DFT results

Task: estimate the PBEsol result for GaAlSb$_{2}$ (space group P3m1) (remark: doubtful: the gap is so narrow that the bands may be crossed or inverted).
Answer: calculated band gap 0.1 eV

As measured, SnCsCl3 (Pm-3m) has a volume of 33.35 Å³/atom (diffraction).
Task: estimate the PET-OMat-S (machine-learned potential) result for cubic perovskite SnCsCl$_{3}$.
Answer: volume 36 Å³ per atom

Q: What does PBE give for SiGeO4 (space group P-421m) (2 + 2 superlattice)?
A: The density is 5.136 g/cm³, the mean distance to the nearest neighbour is 1.803 Å, the lattice constant a is 4.358 Å, the lattice constant c is 5.607 Å, the mean distance from Ge to its 6 nearest neighbours is 1.901 Å and the mean distance from Si to its 6 nearest neighbours is 1.813 Å.

Task: estimate the RPBE result for cubic TaSrO$_{3}$ (remark: doubtful).
Answer: density of states within about 0.4 eV of the Fermi level 0.224 states/eV per atom